Calculated properties

Task: estimate the PBE result for cubic strontium fluoride (+1% biaxial strain in the (110) plane).
Answer: volume 17 Å³/atom
When unstrained SrF2 (Fm-3m) is measured, the volume is 15.54 Å³/atom (diffraction).

Q: What does MACE-MPA-0 (machine-learned potential) give for rhombohedral ZnCdO2 (R3m, #160)?
A: The volume is 15 Å³/atom.

Task: estimate the PBE result for monoclinic Ta2ScLuO8 (P2, #3) (+1.6% biaxial strain in the (001) plane).
Answer: volume 13 Å³/atom

Task: estimate the LDA result for Mg3ZnO4 (Pm-3m) (-1% biaxial strain in the (001) plane).
Answer: volume 9 Å³/atom

Task: estimate the LDA result for monoclinic AlIn3P2As2 (C2, #5).
Answer: volume 25 Å³/atom

Task: estimate the PET-OMAD-S (machine-learned potential) result for Ruddlesden-Popper Sr2SnO4 (I4/mmm).
Answer: volume 15 Å³/atom

Q: What does PBE give for orthorhombic AgW4 (Fmmm, #69)?
A: The volume is 16 Å³/atom.

Q: What does PBEsol give for kesterite CZTSe (+1% biaxial strain in the (100) plane)?
A: The volume is 23 Å³/atom.
Measurements on unstrained Cu2ZnSnSe4 (I-42m) find a volume of 22.93 Å³/atom (diffraction).

Task: estimate the PET-OMat-S+D3(BJ) (machine-learned potential) result for sellaite (magnesium fluoride).
Answer: volume 11 Å³/atom
When it is measured, the volume is 10.87 Å³/atom (diffraction).

Task: estimate the PBE result for Sr2TiNbO6 (P4/mmm).
Answer: volume 13 Å³/atom

Task: estimate the PBEsol result for monoclinic CrMoSi2 (P2_1, #4) (+1.6% biaxial strain in the (100) plane).
Answer: volume 13 Å³/atom

Q: What does MACE-MPA-0 (machine-learned potential) give for InGa4N4Sb (R3m)?
A: The volume is 16 Å³/atom.

Q: What does PET-OMAD-S (machine-learned potential) give for zinc-blende ZnS (F-43m, #216) (+2.4% biaxial strain in the (001) plane)?
A: The volume is 20 Å³/atom.
Measurements on unstrained ZnS (F-43m) find a volume of 20.51 Å³/atom (diffraction).

Q: What does PBE give for rhombohedral Al4InP5 (R3m, #160)?
A: The volume is 22 Å³/atom.

Task: estimate the PBE result for GaAlNP (P3m1).
Answer: volume 15 Å³/atom

Q: What does PET-OMat-S (machine-learned potential) give for double perovskite NbScBa2O6?
A: The volume is 14 Å³/atom.